First-principles data

Crystal  Space group  System  Functional  Remark  Result  experiment
BaMg2Bi2  I4/mmm  -  DFT-r2SCAN  -  hole effective mass mh* harmonically averaged over directions 0.184 m_0  -
In2PbBi2  C2/m  -  DFT-PBEsol  without LO-TO splitting  highest optical phonon frequency at Γ 106 cm⁻¹  -
CdF6RhTl  P312, No. 149  -  DFT-HSE06  -  computed band-gap energy 4.12 eV  -
Sc6TaNbO2  Fm-3m  -  PBEsol+DMFT  -  maximum long-time d-shell magnetic moment in the paramagnetic phase 0.462 μ_B; maximum instantaneous local moment of a d shell 1.888 μ_B; mass enhancement m*/m 1.075  -
AlCuSTe  Cc, No. 9  -  DFT-r2SCAN  -  average distance d_avg from Te to the 4 nearest atoms 2.601 Å  -
Ti4ZrN4  I4/m  -3% biaxial strain in the (001) plane  DFT-r2SCAN  doubtful: the average over energy may be far from the value at the Fermi level itself, and can even change the other way  electronic density of states near the Fermi level (within about 0.2 eV) 0.482 states/eV per atom  -
LaNbO4  I41/a  +0.8% biaxial strain in the (001) plane  TM  -  atomic volume 14.1 Å3/atom  unstrained LaNbO4 (C2/c): volume 13.85 Å³/atom (diffraction)
Nb2RhV  P4/mmm, No. 123  -  OFR2  -  atomic volume 15.5 Å3/atom  -
AlTi5  P-6m2  at 10 GPa  DFT (LDA)  -  electronic density of states near the Fermi level (within about 0.2 eV) 0.935 states/eV per atom  -
HfSiO4  P21/m  -  DFT-HSE06  -  computed minimum direct band gap 6.988 eV  -
AlVZn2  P4/mmm, No. 123  -  DFT-PBEsol  -  K0 134 GPa  -
MnNiO2  Cmmm, No. 65  -  DFT-PBEsol  -  electronic density of states near the Fermi level (within about 0.2 eV) 0.657 states/eV per atom; near-EF spin polarization 15.00 %; maximum site-projected spin moment 3.828 μ_B  -
monoclinic Ga2S3  Cc  +1.2% biaxial strain in the (001) plane  DFT-r2SCAN  -  strain energy Es 1.383 meV atom⁻¹; avg. in-plane stress (+ = tension) 0.810 GPa  -
AsMg2Ni3  R-3m, No. 166  -  SevenNet-0 (machine-learned potential)  -  elastic stiffness constant C44 39.08 GPa; polycrystalline Poisson's ratio ν (Hill average) 0.333; aggregate compressional wave velocity VP 5.331 km/s; isotropic aggregate VS 2.669 km/s; Debye temperature derived from elastic moduli 371.5 K  -
BiBr6CsLi2  R-3, No. 148  -1% biaxial strain in the (10-10) plane  DFT-PBEsol  -  static dielectric constant ε0 8.7  -
Mg2Pd3Sn2  R3m, No. 160  -  DFT (LDA)  -  electronic density of states near the Fermi level (within about 0.2 eV) 0.374 states/eV per atom  -